double perovskite NaLaFeWO6 by DFT (r2SCAN) => lattice constant a 5.512 Å, lattice constant b 5.517 Å, lattice constant c 7.948 Å
NbTi5Si6 [#71] by DFT (r2SCAN) => lattice constant a 3.592 Å, lattice constant b 4.283 Å, lattice constant c 22.82 Å
δ-gallium selenide, substitutional Al on the Se site (site 3 of 4), 1 out of 24 by r²SCAN+D3(BJ) => lattice constant a 3.776 Å, lattice constant c 31.91 Å, mean distance from the doped site to its 3 nearest neighbours 2.442 Å, change in volume per atom 0.281 %
W2Mo2S5Te3 [Pm] by r²SCAN+rVV10 => lattice constant a 5.709 Å, lattice constant b 3.301 Å, lattice constant c 13.18 Å
FeCoNi2 [#123] by DFT-PBEsol => lattice constant a 3.451 Å, lattice constant c 3.552 Å
monoclinic WO3 [P21/c], Pb substituting for W (site 2 of 2), 1 in 8 by DFT-PBEsol => lattice constant a 7.661 Å, lattice constant b 7.671 Å, lattice constant c 10.81 Å, mean distance from the doped site to its 6 nearest neighbours 2.109 Å, change in volume per atom 3.043 %
double perovskite MgLa2GeO6, substitutional Ta on the Mg site, 1 out of 4 by DFT (r2SCAN) => lattice constant a 5.585 Å, lattice constant c 13.28 Å, mean distance from the doped site to its 6 nearest neighbours 2.148 Å, change in volume per atom 1.952 %
Ni2Zn3Ge [Fd-3m], Fe substituting for Ni, 1 in 8 by DFT (r2SCAN) => lattice constant a 10.78 Å, mean distance from the doped site to its 12 nearest neighbours 2.586 Å, change in volume per atom 0.763 %
La3Zn8In3 [#12], substitutional Mg on the In site (8-fold site), 1 out of 6 by DFT (r2SCAN) => lattice constant a 14.42 Å, lattice constant b 9.609 Å, lattice constant c 4.511 Å, mean distance from the doped site to its 2 nearest neighbours 2.668 Å, change in volume per atom -0.399 %
Sc2TaNbO8 [#71] by DFT (r2SCAN) => lattice constant a 6.258 Å, lattice constant b 6.670 Å, lattice constant c 6.862 Å
ScV2B6 [#191], substitutional Zr on the vanadium site, 1 out of 12 by DFT (r2SCAN) => lattice constant a 5.257 Å, lattice constant c 3.220 Å, mean distance from the doped site to its 12 nearest neighbours 2.426 Å, change in volume per atom 1.893 %
PtSi4P4 [#1] by DFT (r2SCAN) => lattice constant a 5.104 Å, lattice constant b 5.939 Å, lattice constant c 6.146 Å
Sc2GaAlN4 [#82] by DFT (r2SCAN) => lattice constant a 4.691 Å, lattice constant c 9.150 Å
Ca3Zr3Te3S2O16 [#1], pair in the middle configuration by hybrid DFT (HSE06) => lattice constant a 7.411 Å, lattice constant b 7.257 Å, lattice constant c 8.132 Å, shortest distance between the two S atoms 3.422 Å
NaInSi2O6 clinopyroxene by hybrid DFT (HSE06) => lattice constant a 9.958 Å, lattice constant b 9.166 Å, lattice constant c 5.393 Å
NbFeIrNi [#47] by DFT (r2SCAN) => lattice constant a 3.749 Å, lattice constant b 3.779 Å, lattice constant c 3.781 Å
RuInSn [#127] by DFT-PBEsol => lattice constant a 6.358 Å, lattice constant c 5.879 Å, density 9.352 g/cm³, mean distance to the nearest neighbour 2.742 Å, mean distance from Ru to its 10 nearest neighbours 2.790 Å
AlB2-type yttrium diboride [#191], substitutional Cl on the B site, 1 out of 16 by DFT (r2SCAN) => lattice constant a 3.349 Å, lattice constant c 3.912 Å, mean distance from the doped site to its 3 nearest neighbours 2.584 Å, change in volume per atom 4.338 %
SrScAgSSe2 [Cmcm] by DFT-PBEsol => lattice constant a 3.995 Å, lattice constant b 13.26 Å, lattice constant c 9.997 Å
ScNi2Pt2Zn [#44] by DFT (r2SCAN) => lattice constant a 4.747 Å, lattice constant b 5.320 Å, lattice constant c 6.947 Å, density 11.70 g/cm³, mean distance to the nearest neighbour 2.545 Å, mean distance from Zn to its 16 nearest neighbours 2.963 Å
W2CrSe4Te2 [#156], substitutional As on the Se site (site 1 of 4), 1 out of 16 by r²SCAN+rVV10 => lattice constant a 3.383 Å, lattice constant c 20.74 Å, mean distance from the doped site to its 3 nearest neighbours 2.532 Å
pyrite-type GeN2 [#205] by hybrid DFT (HSE06) => lattice constant a 4.657 Å [experimental value: a = 4.67 Å]
alumina (Al2O3) [#194] by hybrid DFT (HSE06) => lattice constant a 3.005 Å, lattice constant c 11.50 Å, density 3.764 g/cm³, mean distance to the nearest neighbour 1.863 Å, shortest distance between two atoms 1.735 Å [experimental value: a = 5.63 Å (χ), density 3.35 g/cm³ (χ)]
La4Pt2AuPb [#25] by DFT (r2SCAN) => lattice constant a 4.226 Å, lattice constant b 4.598 Å, lattice constant c 11.53 Å, density 10.00 g/cm³, mean distance to the nearest neighbour 3.046 Å, mean distance from Au to its 9 nearest neighbours 3.152 Å